crystal, space group, system, experiment, method, remark, volume [A^3/atom]
Mg4Ag4Bi3Sb, I4mm, -, -, HISS, -, 23
tetragonal Fe₂MnB₂, "P4/mbm, #127", -, -, SevenNet-0 (machine-learned potential), doubtful: it relaxed to a cell whose proportions differ from the given one's by over 8%, 9
orthorhombic bismuth niobate (BiNbO₄), "Cmc2₁, #36", uniaxial [010] strain of +1%, unstrained BiNbO4 (P-1): volume 13.55 Å³/atom (diffraction), r2SCAN, -, 14
orthorhombic BAl₄AsSb₄, "Imm2, #44", -, -, r2SCAN, -, 26
GeSi5N8, I-4, -, -, vdW-DF3-opt2, -, 10
Ta2CrRu, P4/mmm, -, -, PET-OMat-S (machine-learned potential), -, 15
tetragonal Fe₆Ga₂N, "P4/mmm, #123", -, -, PET-OMat-S (machine-learned potential), -, 11
monoclinic MgAlInS₂Te₂, "C2, #5", -, -, PBEsol+D3(BJ), -, 27
tetragonal NaLiRaSnSe₄, "I4̄, #82", -, -, PET-MAD-S 1.6 (machine-learned potential), -, 30
monoclinic Ca₂MnBiO₆, "C2/m, #12", uniaxial [010] strain of -2.4%, -, MACE-MPA-0 (machine-learned potential), -, 13
Ta5Al, C2/m, at 3 GPa, -, MACE-MPA-0 (machine-learned potential), -, 17
monoclinic FeSbSe, "P2₁/c, #14", -1.2% equibiaxial strain in (001), -, r2SCAN, -, 18
tetragonal LaOs₂Zn₂C, "P4/mmm, #123", -, -, PET-OMAD-S (machine-learned potential), -, 16
tetragonal LiCd₂GaS₄, "I4̄, #82", +4.5% equibiaxial strain in (001), -, HSE06, -, 23
rhombohedral Ni₄GaGe₃, "R3, #146", -, -, PBEsol, -, 12
hexagonal TaAg₅, "P6̄2m, #189", -, -, r2SCAN, doubtful, 17
La2BiTe, Cmme, -, -, HSE06, -, 35
δ-tungsten mononitride, "P6̄m2, #187", uniaxial [0001] strain of +4.5%, unstrained WN (P-6m2): volume 10.23 Å³/atom (diffraction), PET-OMAD-S (machine-learned potential), -, 10
monoclinic MgHg₂S₃, "Cc, #9", -, -, r2SCAN, -, 25
Hg2Cd3Se3Te2, Cm, -, -, Stillinger-Weber (force field), -, 30
monoclinic In₂Al₄AsPSb₄, "Cm, #8", -, -, PBEsol, -, 28
triclinic HfNb₃In₂, "P1, #1", -2% equibiaxial strain in (001), -, PBEsol, -, 19
Zr2InB, R-3m, -, -, r²SCAN+rVV10, -, 19
rhombohedral Ga₃AlBSb₅, "R3m, #160", -, -, HSE06, -, 27
trigonal barium magnesium tantalate (Ba₃MgTa₂O₉), "P3̄m1, #164", at 3 GPa, Ba3MgTa2O9 (P-3m1) at ambient pressure: volume 13.65 Å³/atom (diffraction), HISS, -, 13
tetragonal CaScIn₆, "P4/mmm, #123", -, -, N12, -, 23
trigonal Hf₂CoCu₃Al₂, "P3m1, #156", uniaxial [112̄0] strain of +1.6%, -, r²SCAN+rVV10, -, 15
rhombohedral Na₂SrBe₂F₈, "R3̄m, #166", -, -, HSE06, -, 12
tetragonal Pt₅InGe, "P4/mmm, #123", +1.5% equibiaxial strain in (001), -, r2SCAN, -, 17
monoclinic Sc₅GeSeS₄, "C2/m, #12", -, -, PBEsol, -, 19
Ba2ZnBi2, Ibam, -, "volume 36.96 Å³/atom (200 K, diffraction)", r2SCAN, -, 38
cubic PbHg₃S₄, "P4̄3m, #215", -, -, HISS, -, 28